How well do first-principles methods describe Cs2Pt3USe6 (Fmmm)?

### Volume
| source | value | notes |
|---|---|---|
| r2SCAN+rVV10 | 28.71 Å³/atom | calculated |
| measured | 28.44 Å³/atom | 100 K, diffraction |